First-principles data

Q: What does LDA give for Fe2PtB2 in P4/mbm, No. 127?
A: The calculated band gap is 0.00 eV.

Q: What does HSE06+D3 give for carbon diselenide in P4_2/mnm, No. 136 (2 GPa)?
A: The calculated band gap is 2.45 eV.

Task: estimate the MACE-MPA-0 (machine-learned potential) result for Sc2Rh4PbAl in P4/mmm, No. 123.
Answer: lowest optical phonon at the zone centre (negative if imaginary) 100.8 cm⁻¹

Task: estimate the SevenNet-l3i5 (machine-learned potential) result for Ti3MoPb2 in Cmmm, No. 65 (remark: without LO-TO splitting).
Answer: highest zone-center phonon frequency 249 cm-1

Q: What does PET-OMat-S (machine-learned potential) give for Fe3CoMnNi in P4mm, No. 99?
A: The formation energy is 0.05 eV/atom.

Q: What does HSE06+D3(BJ) give for NbPt2S4Te2 in C2/m?
A: The density of states within about 0.2 eV of the Fermi level is 0.257 states/eV per atom.

Q: What does r2SCAN+rVV10 give for Ba2CuSi2O7 in P-42_1m, No. 113 (2 GPa)?
A: The volume is 14.8 Å³/atom.
Experiment gives Ba2CuSi2O7 (P-421m) at ambient pressure a volume of 15.19 Å³/atom (diffraction).

Task: estimate the r²SCAN result for SrCaSnP2 in Cmc2_1, No. 36.
Answer: mean electron effective mass 0.48 m_e

Q: What does HISS give for Pd4Ir4Si3Ge in I4mm?
A: The calculated band gap is 0.00 eV.

Q: What does r²SCAN give for Mn4Co2GaSi in P-4m2, No. 115 (remark: doubtful: the run may have ended in a false, metastable or unconverged electronic or spin state)?
A: The density of states within about 0.2 eV of the Fermi level is 0.876 states/eV per atom, the spin polarisation near the Fermi level is -16.01 % and the largest spin moment on one atom is 2.712 μB.

Q: What does rev-vdW-DF2 give for scandium monoselenide in P6_3/mmc, No. 194 (fixed ScTe cell)?
A: The density of states within about 0.2 eV of the Fermi level is 0.983 states/eV per atom.

Task: estimate the LDA result for C8H4N2O2 in P2_1/c, No. 14.
Answer: hole mass (harmonic mean over directions) 2.801 m_e